BaLa2Se4 (No. 227); PET-MAD-S 1.6 (machine-learned potential); cell volume per atom: 37.7 Å^3/atom
TbRu2B2 (No. 139); GGA-PBEsol; incompressibility: 77 GPa
ScNiCoIn (F-43m); DFT-LDA; net magnetic moment μ: 0.00 μB per atom
CsAuSe (No. 63); HSE06 hybrid DFT; calculated smallest direct gap: 2.797 eV
RbBiTe2 (No. 166); GGA-PBEsol; θ_D from elastic constants: 155.7 K
NdInOSe2 (No. 129); GGA-PBEsol; cell volume per atom: 21.1 Å^3/atom
magnetite (Fe3O4) (Fd-3m); SevenNet-0 (machine-learned potential); cell volume per atom: 11.2 Å^3/atom [experiment: volume = 10.53 Å³/atom (8 K, diffraction)]
ordered Ga0.5Al0.5Sb (No. 25); PET-OMat-S (machine-learned potential); G_VRH: 28.99 GPa; Young's modulus (Voigt–Reuss–Hill average): 72.27 GPa; Poisson's ratio ν_H in the Hill approximation: 0.247; estimated Vickers hardness (empirical correlation): 4.377 GPa; v_L (polycrystal): 4.287 km/s; transverse acoustic velocity v_T in polycrystalline form: 2.486 km/s [experiment: Ga0.5Al0.5Sb (alloy, F-43m): Knoop hardness = 335 kgf/mm² (polycrystal)]